Crystal & Symmetry & Method & Wavenumber of the lowest-lying optical phonon at the Brillouin zone centre (negative if imaginary) [cm⁻¹] & Orientationally averaged electronic relative permittivity ε$_{r}$,∞ & Polarization-averaged long-wavelength refractive index & Optical anisotropy Δn (n$_{e}$ − n$_{o}$) & measured \\
\hline
LaO$_{3}$Sc & P6$_{3}$/mmc & r2SCAN+D3(BJ) & 79.23 & 4.119 & 2.029 & 0.035 & LaO3Sc (Pnma): refractive index = 2.11 (film, ellipsometry at 400 nm) \\